First-principles data

Compound; Space group; Case; Functional; Remark; Result; observed
B1 LaSb(0 0 1) surface; -; film thickness 6.5 Å; r2SCAN+D4; -; electron affinity χ 3.71 eV; -
rutile VO2; -; -; WC; -; "average DOS within approximately ±0.2 eV of the Fermi level 0.516 states/eV per atom; spin polarization near the Fermi level 93.14 %; maximum local spin moment 0.826 μB"; -
PbCaB4C4(1 0 0) surface; I422, #97; film thickness 8.1 Å; HSE06@PBE; -; electron affinity χ 3.85 eV; -
tetragonal SiS2(1 1 0) surface; I-42d, #122; film thickness 9.5 Å; PBE0@PBE; -; VBM depth below vacuum 7.86 eV; -
Cu3In2AlO6; C2/m; -; PBEsol0; -; "calculated largest E_g near the Fermi energy 2.720 eV; calculated electronic gap between occupied and empty levels 2.720 eV"; -
ordered Mg0.5Cd0.5S; P3m1, #156; V_Cd^× center, 36-atom supercell, referenced to the pure elements; PBEsol; -; defect formation enthalpy ΔH_f 4.36 eV; -
ordered W0.25Mo0.75Se2; Pmm2, #25; -; optB88-vdW; doubtful: it includes the strain energy of another functional's geometry; E_form -0.65 eV/atom; -
AlGa5N6; P31m, #157; C_N center (site 1 of 3), doped with 5.56% carbon; PBE; doubtful: the moment doesn't fit the electron count, so bands are partly filled on this k-mesh; "total spin moment m_s of the cell 0.847 μB; maximum local spin moment 0.298 μB"; -
RuWO4; P-421m, #113; -; r2SCAN; -; E_form -1.77 eV/atom; -
BiSbSe2Br2; P21/m, #11; S_Se center (next to 3 Sb), substitution level 1/8; PBE+D3(BJ); -; "a 8.216 Å; b-axis lattice constant 4.044 Å; cell parameter along the c axis 10.29 Å; average distance from the dopant site to its 3 nearest neighbors 2.625 Å; lattice volume change on a per-atom basis -0.878 %"; -
Ag2P2TeS5; Cm, #8; -; PET-OMat-S (machine-learned potential); -; "G_H 7.78 GPa; modulus of elasticity (Hill average) 18.81 GPa; highest zone-center phonon frequency of the computed cell 573.3 cm^-1; Poisson's ratio ν_H in the Hill approximation 0.209; longitudinal wave velocity of the polycrystalline aggregate 2.354 km/s; transverse acoustic velocity v_T in polycrystalline form 1.427 km/s"; -
NiVSi(1 1 0) surface; F-43m, #216; film thickness 7.7 Å; PBEsol; -; magnetic moment per atom 0.00 Bohr magnetons per atom; -
MoTiC; P3m1, #156; -; PBE; without LO-TO splitting; ω_max(Γ) 648 cm^-1; -
CuNi(1 1 0) surface; C2/m, #12; film thickness 9.6 Å; PBE; -; "average DOS within approximately ±0.2 eV of the Fermi level 1.188 states/eV per atom; spin polarization near the Fermi level -60.83 %; maximum local spin moment 0.528 μB"; -
ordered Mg0.25Zn0.75O; P3m1, #156; -; mBJ; -; "calculated largest E_g near the Fermi energy 2.979 eV; calculated electronic gap between occupied and empty levels 2.979 eV"; Mg0.25Zn0.75O (alloy, wurtzite, P63mc): band gap 3.8 eV (film, 300 K, optical absorption)
Mo2WNbS8; P3m1, #156; W_Mo^× center (site 1 of 2), 36-atom supercell, referenced to the pure elements; MACE-MPA-0 (machine-learned potential); doubtful: it includes the strain energy of another functional's geometry; defect formation enthalpy ΔH_f 0.16 eV; -
InGaAlP3; P3m1; neutral Al-on-Ga antisite (site 1 of 2), 36-atom cell; PBE0@PBE; -; "calculated largest E_g near the Fermi energy 2.368 eV; calculated electronic gap between occupied and empty levels 2.368 eV"; -
NbGeCSi; P3m1; -; PBE; -; cell volume per atom 16.7 Å³ per atom; -
Al5Cu4Ag; Cm, #8; -; r2SCAN; -; average DOS within approximately ±0.4 eV of the Fermi level 0.190 states/eV per atom; -
FeCrTe2; Imm2, #44; -; PBE; -; cell volume per atom 21.1 Å³ per atom; -
NbSi2; -; slab cut parallel to the (0001) plane, thickness ≈ 9 Å; PBEsol; -; average DOS within approximately ±0.2 eV of the Fermi level 0.764 states/eV per atom; -
ZrWS2Te2; P-6m2, #187; As_Te center, substitution level 1/8; SevenNet-0 (machine-learned potential); doubtful: it includes the strain energy of another functional's geometry; substitution energy E_sub 0.28 eV; -
ordered Hg0.5Cd0.5Se(11-20) surface; P3m1, #156; film thickness 8.8 Å; PBE; -; "average nearest-neighbor distance ⟨d_NN⟩ 2.637 Å; height difference between the highest and lowest nuclei in the film 7.024 Å; shortest interatomic distance d_min 2.607 Å"; -
CoFe4(0 0 1) surface; I4/mmm, #139; film thickness 21.1 Å; MACE-MPA-0 (machine-learned potential); -; surface energy per unit area 2.69 J m-2; -